Simulation summary

PBEsol gives NaAgO4 (space group #10) a density of 4.451 g/cm³, a mean distance to the nearest neighbour of 1.666 Å, a lattice constant a of 4.065 Å, a lattice constant b of 3.499 Å, a lattice constant c of 5.112 Å and a β of the conventional cell of 90.20 °.

WC gives a freestanding sheet of tin(II) sulfide (SnS) (remark: doubtful) a mean electron effective mass of 0.15 electron masses.

PBE0@PBE gives CaF2 (space group P42/mnm) a theoretical smallest direct gap of 9.813 eV. In the lab, CaF2 (Fm-3m) shows a smallest direct gap of 12.1 eV (far-UV reflectance).

PBE gives MoGe2 (space group Pnma) (+1% uniaxial strain along [001]) a volume of 16.1 Å³ per atom. As measured, unstrained MoGe2 (Pnma) has a volume of 15.65 Å³/atom (diffraction).